Formula & Symmetry & System & Theory & Remark & Result & measured \\
\hline
O2SrZn & P4/mmm, #123 & - & hybrid DFT (HSE06) & doubtful & calculated smallest direct gap 0.952 eV & O2SrZn (Pnma): band gap 3.95 eV (nanostructure, optical absorption edge) \\
cotunnite (Cl2Pb) & - & +0.75% shear strain between [010] and [100] & GW (G₀W₀@HSE06) & - & calculated smallest direct gap 5.814 eV & unstrained Cl2Pb (orthorhombic, Pnma): band gap 4.88 eV (298 K) \\
CuNbO3 & P21/c, #14 & - & WC & - & calculated smallest direct gap 0.816 eV & CuNbO3 (C2/m): smallest direct gap 2.09 eV (powder, diffuse reflectance) \\
Sr2Cu2O5 & Pbam & -3% uniaxial strain along [001] & hybrid DFT (HSE06) & doubtful & calculated smallest direct gap 1.015 eV & - \\
MgCdZn2S4 & R3m & +0.75% biaxial strain in the (0001) plane & hybrid DFT (HSE06) & - & calculated smallest direct gap 2.794 eV & - \\
BiI6KMg & P312, #149 & - & DFT (PBEsol) & - & calculated smallest direct gap 2.798 eV & - \\
PbSbSe2I & C2/m & at 1.5 GPa & hybrid DFT (HSE06) & - & calculated smallest direct gap 1.568 eV & - \\
C4H5NO4Se & P-1, #2 & +2.4% uniaxial strain along [010], other dimensions held & rVV10 & - & calculated smallest direct gap 2.514 eV & - \\
ordered HfS1.5Se0.5 & C2/m, #12 & - & rev-vdW-DF2 & - & calculated smallest direct gap 0.758 eV & - \\
AcLi3Sb2 & P-3m1, #164 & - & hybrid DFT (HSE06) & - & calculated smallest direct gap 1.214 eV; hole mass (harmonic mean over directions) 0.283 m_e & - \\
ordered In0.25Al0.75As0.25P0.25Sb0.5 & I212121, #24 & - & GW (G₀W₀@r2SCAN) & - & calculated smallest direct gap 1.852 eV & - \\
C6H8N10O10 & P-1, #2 & +1% biaxial strain in the (001) plane & HSE06+D3 & - & calculated smallest direct gap 3.624 eV; energy relative to the unstrained cell -0.076 meV/atom; mean in-plane stress, positive in tension 0.289 GPa & - \\
ordered Fe2Si1.5Ge1.5 & C222, #21 & -0.75% uniaxial strain along [001] & hybrid DFT (HSE06) & - & calculated smallest direct gap 0.737 eV & - \\
ordered Cs2CuP0.5Sb0.5 & Amm2, #38 & - & WC & - & calculated smallest direct gap 1.102 eV & - \\
Ruddlesden–Popper Cd2F7K3 & - & - & evGW@r2SCAN & - & calculated smallest direct gap 9.559 eV; median energy of the optical transitions 20.01 eV & - \\
ordered PbS0.25Se0.75 & P4/mmm, #123 & - & HSEsol & - & calculated smallest direct gap 0.597 eV & - \\
AlInS3 & P63/mmc, #194 & +2% biaxial strain in the (10-10) plane & DFT-LDA & - & calculated smallest direct gap 0.902 eV & - \\
kesterite Cu2ZnGeS4 & I-4 & -2% uniaxial strain along [110] & hybrid DFT (HSE06) & - & calculated smallest direct gap 1.990 eV; median energy of the optical transitions 6.388 eV & unstrained Cu2ZnGeS4 (I-4): band gap 2.25 eV (single crystal, spectroscopic ellipsometry at room temperature) \\
Cd3BeSSe3 & P3m1 & - & SCAN0 & - & calculated smallest direct gap 2.719 eV & - \\
ordered AlP0.4As0.6 & Imm2, #44 & - & r2SCAN0 & - & calculated smallest direct gap 2.896 eV & - \\
In2F3 & C2/m & - & evGW@r2SCAN & - & calculated smallest direct gap 4.091 eV; median energy of the optical transitions 6.793 eV & - \\
CdCu2I4 & I-42m, #121 & - & DD-PBE0 & - & calculated smallest direct gap 2.730 eV & - \\
Co5P5V4 & I-4, #82 & - & hybrid DFT (HSE06) & - & calculated smallest direct gap 1.795 eV & - \\
rhombohedral S & - & at 2 GPa & DSH & - & calculated smallest direct gap 3.542 eV & - \\